crystal & space group & case & experiment & functional & remark & result \\
\hline
RuCo2Ni3Al6 & #25 & - & - & DFT (PBEsol) & doubtful & maximum local spin moment 0.080 μB \\
Si8CGe7 & #8 & neutral oxygen interstitial defect, 32-atom cell, from the pure elements & - & r2SCAN meta-GGA & - & E_f -0.11 eV \\
HfCoSi & P4/nmm & neutral Hf vacancy, 24-atom cell & - & HSE06 hybrid DFT & - & D(E) averaged from about 0.4 eV below to about 0.4 eV above EF 0.363 states/eV per atom \\
PbB2ZrO6 & R-3 & - & - & r²SCAN+rVV10 & - & calculated largest eigenvalue gap in the neighborhood of the Fermi level 4.425 eV; calculated occupied-unoccupied gap 4.425 eV \\
4H-GaSe & - & nanosheet, 3 layers & GaSe (P63mc): band gap = 3.0 eV (film, 2 layers, 77 K, scanning tunnelling spectroscopy) & HSE06@PBE & - & calculated smallest valence-to-conduction band gap at the same k-point 2.120 eV \\
CdHg3Zn2Te6 & #6 & neutral mercury vacancy (site 2 of 3), 24-atom cell & - & r2SCAN meta-GGA & - & mean outward relaxation of the nearest neighbours around the defect -0.250 Å; maximum change in position of a host atom 0.270 Å \\
CsVSe3 & #20 & - & - & r2SCAN meta-GGA & - & a-axis lattice constant 7.651 Å; lattice parameter b 13.31 Å; c 5.750 Å; crystallographic density Dx 4.772 g/cm³; mean nearest-neighbour (NN) spacing 2.607 Å; minimum atomic pair distance r_min 2.298 Å \\
Rb6TaNbSe6Te2 & #8 & - & - & PET-OMAD-S+D3(BJ) (machine-learned potential) & - & volume per atom 33.8 Å³ per atom \\
Ti6CrMn5 & Cmmm & - & - & r2SCAN meta-GGA & doubtful & enthalpy of formation -0.11 eV atom⁻¹ \\
UReB3 & P63/mmc & - & - & r²SCAN+D3(BJ)+SOC & - & D(E) averaged from about 0.4 eV below to about 0.4 eV above EF 0.669 states/eV per atom \\
Pu2Zn3Ga & R-3m & - & - & r2SCAN meta-GGA & - & net magnetic moment μ 1.87 Bohr magnetons per atom \\
KNa2P & Pmmn & (010) surface, 12.8 Å film & - & HSE06 hybrid DFT & - & surface energy γ 0.31 J/m2 \\
Sn2TeSeO10 & #5 & - & - & r2SCAN meta-GGA & doubtful & hole conductivity effective mass (directional harmonic mean) 2.826 mₑ \\
CuPtF6 & #2 & chromium incorporated on the platinum sublattice, 1 in 6 & - & mBEEF & doubtful: it includes the strain energy of another functional's geometry & substitution energy -5.63 eV \\
SrPdSb & #187 & (11-20) slab, 4.5 Å film & - & HISS+SOC & - & calculated energy band gap 0.00 eV \\
CaMgGe4O10 & Pmc21 & - & - & DFT (PBEsol) & - & average electron effective mass 0.31 mₑ \\
Pd4S & #114 & - & formation enthalpy = -67 kJ/mol (298 K) & DFT (PBEsol) & - & enthalpy of formation -0.24 eV atom⁻¹ \\
CaZnPH & #186 & - & - & DFT (PBEsol) & - & calculated largest eigenvalue gap in the neighborhood of the Fermi level 0.715 eV; calculated occupied-unoccupied gap 0.715 eV \\
Cd5SSeTe3 & #160 & (11-20) slab, 6.7 Å film & - & DFT (PBEsol) & - & calculated smallest valence-to-conduction band gap at the same k-point 1.478 eV \\
MgScS2 & #166 & neutral magnesium vacancy, 28-atom cell, from the pure elements & - & DFT (PBEsol) & - & E_f 0.02 eV \\
ZB GaAs & - & phosphorus incorporated on the gallium sublattice, 1 in 16 & - & DFT (PBEsol) & - & substitution energy 2.39 eV \\
Co11Pb5 & Pm-3m & - & - & DFT-LDA & - & orbital magnetic moment μL of the most magnetic species 0.107 μB \\
PtCu3 & Pm-3m & Fe substituting for Pt, 1 in 8 & - & HSE06 hybrid DFT & - & D(E) averaged from about 0.4 eV below to about 0.4 eV above EF 0.233 states/eV per atom; electron spin polarization in an energy window around EF -15.35 %; total magnetization of the cell 3.646 μB; maximum local spin moment 3.414 μB \\
TiTe2 & P63mc & S substituting for Te (site 1 of 2), 1 in 16 & - & SevenNet-l3i5 (machine-learned potential) & doubtful: it includes the strain energy of another functional's geometry & substitution energy -0.88 eV \\